Pa2SrRb2O7 (I4/mmm) / r2SCAN meta-GGA / mean atomic volume: 18 A^3/atom
CdCu5Br12 (C2/m) / r²SCAN+U+rVV10 / mean atomic volume: 26 A^3/atom
Sc4Co3Ru (P4/mmm) / r2SCAN meta-GGA / mean atomic volume: 16 A^3/atom
Ru3NiAs8 (P2/m) / r2SCAN meta-GGA / mean atomic volume: 17 A^3/atom
Co3Ti2Mg (P4/mmm) / r2SCAN meta-GGA / mean atomic volume: 13 A^3/atom
NpMgNa2Se4 (P2/m) / r2SCAN meta-GGA / mean atomic volume: 25 A^3/atom
Sn3GaZr5 (P63/mcm) / r2SCAN meta-GGA / mean atomic volume: 21 A^3/atom; vs observed: volume 21.21 Å³/atom (diffraction)
CuAgSr2F8 (P-1) / r2SCAN meta-GGA / mean atomic volume: 15 A^3/atom
C7H5N3O (P21/c) / r²SCAN+rVV10 / mean atomic volume: 10 A^3/atom
NpNiMgO6 (C2/c) / r²SCAN+U / mean atomic volume: 11 A^3/atom
AlMg2Sc6 (P-3m1) / r2SCAN meta-GGA / mean atomic volume: 23 A^3/atom
La3P2O (Pnma) / r2SCAN meta-GGA / mean atomic volume: 25 A^3/atom
Cr5W4V (P4/mmm) / r2SCAN meta-GGA / mean atomic volume: 13 A^3/atom
Rh2FeZr3 (P4/mmm) / r2SCAN meta-GGA / mean atomic volume: 17 A^3/atom
ZrRaSi3O9 (P-6c2) / r2SCAN meta-GGA / mean atomic volume: 15 A^3/atom
IrScYO6 (P-31c) / r2SCAN meta-GGA / mean atomic volume: 13 A^3/atom